We ran B3LYP on NaInSe2 (R-3m) (r²SCAN-relaxed geometry) and found that its calculated E_gap is 2.1 eV.

We ran PBE0 on Ba2TbNbO6 (I4/m) (remark: 4f levels left out) and found that its calculated E_gap is 5.4 eV.

When tetradymite-type Sb2Te2Se (R-3m) is calculated with LDA, the calculated E_gap is 0.0 eV. In the lab, it shows a band gap of 0.34 eV (296 K, optical transmission).

We ran CAM-B3LYP on rock-salt NaCl (Fm-3m) (on the r2SCAN structure) and found that its calculated E_gap is 9.5 eV. In the lab, it shows a band gap of 8.5 eV (NaCl type).

We ran r2SCAN0 on Cs2Hg6S7 (P42nm) (after r2SCAN+rVV10 structural relaxation) and found that its calculated E_gap is 2.4 eV. When it is measured, the band gap is 1.63 eV (single crystal, direct, undoped).

We ran r2SCAN0 on Ga2Sn2S5 (Pna21) and found that its calculated E_gap is 3.2 eV. Measurements on Ga2Sn2S5 (orthorhombic) find a band gap of 2.14 eV.

We ran B3LYP on HoCoO3 (Pnma) (on the r2SCAN+U structure) (remark: 4f levels left out) and found that its calculated E_gap is 3.4 eV.

When K2CrO4 (Pnma) is calculated with HSE06, the calculated E_gap is 4.7 eV.

When Ba5Ta4O15 (P-3m1) is calculated with HSE06, corrected for spin-orbit coupling, the calculated E_gap is 4.5 eV. Experimentally, it has a band gap of 3.9 eV (layered perovskite type, powder).

When brannerite-type MgV2O6 (C2/m) is calculated with HSE06 (remark: it relaxed far from the starting structure), the calculated E_gap is 4.3 eV.

We ran DD-RSH-CAM with spin-orbit coupling on Tl4Ta2S11 (P-1) (after r2SCAN+rVV10 structural relaxation) and found that its calculated E_gap is 2.4 eV.

When Tl3AsS4 (Pnma) (on the r2SCAN+rVV10 structure) is calculated with GLLB-SC, the calculated E_gap is 2.5 eV. Measurements on it find a band gap of 1.8 eV.

When sursassite Mn2Al3Si3O11(OH)3 is calculated with r2SCAN0, the calculated E_gap is 6.5 eV.

When B1 strontium oxide (r²SCAN-relaxed geometry) is calculated with G0W0@r2SCAN, plus r2SCAN's shift by spin-orbit coupling, the calculated E_gap is 5.6 eV. Measurements on SrO (Fm-3m) find a band gap of 6.0 eV (NaCl type, approximate).

When andradite (Ca3Fe2Si3O12) is calculated with vdW-DF-cx, the calculated E_gap is 1.0 eV.

We ran G0W0@PBE on SmBiW2O9 (Pnma) (r²SCAN-relaxed geometry) (remark: 4f levels left out) and found that its calculated E_gap is 4.6 eV.

When CsSbSe2 (P21/c) (on the r2SCAN+rVV10 structure) is calculated with G0W0@HSE06, the calculated E_gap is 2.5 eV.

We ran r2SCAN+D3 on lacunar spinel GaNb4S8 and found that its calculated E_gap is 0.0 eV. When it is measured, the band gap is 0.13 eV (cubic lacunar spinel, single crystal, 300 K, infrared reflectivity).

When sulvanite Cu3VS4 (P-43m) is calculated with optB86b-vdW, the calculated E_gap is 1.0 eV. Measurements on it find a band gap of 1.3 eV (infrared absorption edge).

We ran HSE06+D3 on zinc-blende HgSe (F-43m) and found that its calculated E_gap is 0.0 eV. When it is measured, the band gap is 0.0 eV (zero-gap material).

We ran PBE+U on chromium hexacarbonyl (Pnma) and found that its calculated E_gap is 3.9 eV.

We ran revTPSS on ScSI (Pmmn) and found that its calculated E_gap is 1.9 eV.

When K3CdB5O10 (P21/c) (r²SCAN-relaxed geometry) is calculated with G0W0@r2SCAN, the calculated E_gap is 7.1 eV.

We ran r2SCANh on barium manganese arsenide (I4/mmm) (r²SCAN-relaxed geometry) and found that its calculated E_gap is 1.1 eV. Measurements on it find a band gap of 0.86 eV (single crystal, infrared transmission).

We ran HSE06 on rock salt rubidium iodide (after r2SCAN+rVV10 structural relaxation) and found that its calculated E_gap is 4.9 eV. Experiment gives it a band gap of 6.1 eV (rocksalt).

We ran B3LYP on ZnCr2O4 (Fd-3m) (on the r2SCAN+U structure) and found that its calculated E_gap is 4.7 eV.

When rock salt lead selenide (after r2SCAN+rVV10 structural relaxation) is calculated with G0W0@HSE06, the calculated E_gap is 0.9 eV. Measurements on PbSe (Fm-3m) find a band gap of 0.26 eV (rocksalt, direct).

When cubic silicon diarsenide is calculated with B3LYP, the calculated E_gap is 0.0 eV.

We ran PBE0 on Pr3Ga3Ge2O10S3 (P-62c) (on the r2SCAN structure) (remark: 4f levels left out) and found that its calculated E_gap is 5.3 eV.

We ran r2SCANh on CsCuZrS3 (Cmcm) and found that its calculated E_gap is 1.5 eV. When CsCuZrS3 (Cmcm) is measured, the band gap is 1.42 eV (diffuse reflectance).

We ran BEEF-vdW on K3Nb2AsSe11 (Cc) and found that its calculated E_gap is 1.2 eV.

We ran r2SCANh on thallium arsenic selenide (R3m) and found that its calculated E_gap is 1.5 eV. As measured, Tl3AsSe3 (R3m) has a band gap of 1.3 eV.